hexagonal lithium zinc antimonide (space group No. 186) by HSE06 (remark: without LO-TO splitting) → highest optical phonon frequency at Γ 259 cm^-1
Ge2Se3 (space group No. 36) by r2SCAN+rVV10 (remark: without LO-TO splitting) → highest optical phonon frequency at Γ 299 cm^-1
HfNCl (space group R-3m) by r2SCAN+rVV10 (remark: without LO-TO splitting) → highest optical phonon frequency at Γ 635 cm^-1; vs observed: highest zone-centre phonon 633 cm⁻¹ (Raman spectroscopy)
orthorhombic caesium molybdate by r²SCAN (remark: without LO-TO splitting) → highest optical phonon frequency at Γ 906 cm^-1
Tl2CdSiSe4 (space group I-42m) by r2SCAN+rVV10 (remark: without LO-TO splitting) → highest optical phonon frequency at Γ 400 cm^-1
Au3N (space group Pm-3m) by r²SCAN (remark: without LO-TO splitting) → highest optical phonon frequency at Γ 440 cm^-1
Cs2LiTlF6 (space group No. 225) by PBEsol (remark: without LO-TO splitting) → highest optical phonon frequency at Γ 425 cm^-1
RaPb2F6 (space group No. 139) by r2SCAN+rVV10 (remark: without LO-TO splitting) → highest optical phonon frequency at Γ 333 cm^-1